Computed values

PET-OMat-S (machine-learned potential) gives LaCu3Pt2 intermetallic (#191) ([1-100] axis strained uniaxially by -1.6%) a volume per atom of 17.1 Å3/atom.
DFT-PBEsol predicts that B2 PdMg ([001] axis strained uniaxially by +2%) has a DOS within ~0.2 eV of EF of 0.408 states/eV per atom, an average Fermi velocity of 6.201 10⁵ m/s and a stress along the uniaxial loading direction (positive for tension) of -1.711 GPa.
DFT-PBE gives Ru5Rh (P-3m1) (-2.4% biaxial strain in the (0001) plane) an a-axis length of 2.658 angstrom, a lattice parameter c of 26.17 angstrom, a mass density of 12.62 g/cc, a ⟨dNN⟩ of 2.642 angstrom, a minimum first-shell distance around Rh of 2.658 angstrom and a longest Rh bond length in the first coordination shell of 2.709 angstrom.
DFT-PBE predicts that ordered Hf0.4Ti0.6N (#166) ([0001] axis strained uniaxially by -1.5%) has a DOS within ~0.2 eV of EF of 0.398 states/eV per atom, an E_strain of 2.637 meV atom⁻¹ and a stress along the uniaxial loading direction (positive for tension) of -5.343 GPa.
SevenNet-0 (machine-learned potential) gives Ti2TaWCo8 intermetallic (#160) a lowest optical phonon frequency at Γ (imaginary shown as negative) of 47.88 cm^-1.
MACE-MPA-0 (machine-learned potential) gives NiPd3Ge2Si2 (#6) ([100] axis strained uniaxially by -1.5%) a volume per atom of 14.8 Å3/atom.
RPBE gives ordered Cd0.5Zn0.5Te (#156) (ε_biax = +2% in the (0001) plane) a computed min. direct gap of 0.878 eV.
PET-MAD-S 1.6 (machine-learned potential) predicts that the yttrium scandium gallium nitride Y2ScGaN4 (#10) has a formation energy of -1.51 eV per atom.
DFT-PBE predicts that NiPb3P4 (I-42m) (+1% biaxial strain in the (100) plane) has a lattice parameter c of 12.03 angstrom, a mass density of 6.337 g/cc, a ⟨dNN⟩ of 2.393 angstrom, a minimum first-shell distance around Pb of 2.720 angstrom, a longest Pb bond length in the first coordination shell of 2.748 angstrom and a lattice strain Δd/d0 of the (100) planes of -1.199 %.
DFT-PBE gives the cobalt ruthenium silicide CoRu3Si4 (#6) (pressurized to 4 GPa) a volume per atom of 13.0 Å3/atom.
DFT-PBEsol predicts that LiNaAs2Se4 (#8) (+2% axial strain along [010] at fixed cross-section) has a ⟨dNN⟩ of 2.474 angstrom, a minimum first-shell distance around As of 2.329 angstrom and a longest As bond length in the first coordination shell of 2.850 angstrom.
DFT-PBE gives the sodium scandium manganese arsenide NaScMn4As4 (#12) a net magnetization of 0.75 Bohr magnetons per atom.
PET-MAD-S 1.6+D3(BJ) (machine-learned potential) gives the cadmium zinc telluride Cd2ZnTe3 (#9) a formation energy of -0.55 eV per atom.
HSE06@PBE gives beta-Ge3N4 (P63/m) (started as P63/m) a computed min. direct gap of 3.599 eV.
DFT-PBE gives GeZr2SiO8 (#44) a volume per atom of 11.0 Å3/atom.
DFT-r2SCAN gives Ag3SBr (Fmm2) a mass density of 6.460 g/cc, a ⟨dNN⟩ of 2.544 angstrom, an a-axis length of 9.268 angstrom, a unit-cell parameter b of 9.763 angstrom, a lattice parameter c of 9.900 angstrom and a minimum nearest-neighbour distance for Ag of 2.439 angstrom.
DFT (LDA) gives CuHFCl (R3m) (remark: doubtful) a harmonic average of the effective mass of holes over crystal directions of 0.797 mₑ.
PET-MAD-S 1.6 (machine-learned potential) predicts that SbO2 (Fm-3m) (on the lattice of BiO2) has a Hill-averaged shear modulus GH of 59.26 GPa, a Hill Young's modulus EH of 146.6 GPa, an elastic stiffness c11 of 265.1 GPa, an elastic stiffness c12 of 6.81 GPa, an elastic stiffness c44 of 33.04 GPa and an isotropic Poisson ratio (VRH) of 0.237.
DFT-PBE gives WMn (Cmmm) a volume per atom of 13.9 Å3/atom.
PBE0@PBE predicts that a freestanding sheet of ordered GeSe0.5Te0.5 (in-plane uniaxial ε = +2%, ⊥ shortest lattice translation) has a computed min. direct gap of 1.785 eV.
PET-OMAD-S+D3(BJ) (machine-learned potential) gives GaSb (gallium antimonide) (-2.4% axial strain along [001] at fixed cross-section) (remark: without LO-TO splitting) an ω_max(Γ) of 233 cm^-1. Experimentally, unstrained GaSb (zinc blende, F-43m) has a highest zone-centre phonon of 225.6 cm⁻¹ (Raman scattering).
PBE+U predicts that the silver cadmium nickel fluoride AgCdNiF6 (#163) has a volume per atom of 14.1 Å3/atom.
DFT-PBEsol gives MnSi (manganese monosilicide) (#194) (from an initial WZ structure) a net magnetization of 1.01 Bohr magnetons per atom. Measurements on MnSi (phase not stated) find a saturation moment per atom of 0.2 μB (spontaneous moment).
vdW-DF-C09 gives CdCl2-type CoCl2 (R-3m) (+1.6% uniaxial strain along [11-20], other dimensions held) a lowest optical phonon frequency at Γ (imaginary shown as negative) of 163.6 cm^-1.
HSE06@PBE gives ordered Hg0.25Mg0.75S (#6) (pressurized to 4.5 GPa) a computed min. direct gap of 2.980 eV.
DFT-PBE predicts that CuPt-ordered In0.5Ga0.5Sb has a volume per atom of 33.3 Å3/atom.
HSE06@PBE predicts that the indium aluminum nitride In2AlN3 (#44) (-3.6% axial strain along [001] at fixed cross-section) has a computed min. direct gap of 1.780 eV.
SevenNet-l3i5 (machine-learned potential) predicts that cubic PbTiO3 (Pm-3m) has a B0 of 169 GPa. Experiment gives PbTiO3 (tetragonal perovskite, P4mm) a bulk modulus of 88 GPa (single crystal, Brillouin light scattering).
DFT-PBE predicts that SnGe3S2Se2 (#44) has a lowest optical phonon frequency at Γ (imaginary shown as negative) of -127.7 cm^-1.
DFT (LDA) gives A15 Nb3Ge (Pm-3n) (remark: doubtful: the average over energy may be far from the value at the Fermi level itself, and can even change the other way) a DOS within ~0.2 eV of EF of 1.433 states/eV per atom.
r2SCAN+rVV10 gives 2H-tungsten diselenide (#194) a volume per atom of 20.8 Å3/atom. As measured, it has a volume of 20.15 Å³/atom (diffraction).
DFT-PBE predicts that 1T-palladium ditelluride (remark: without LO-TO splitting) has an ω_max(Γ) of 180 cm^-1.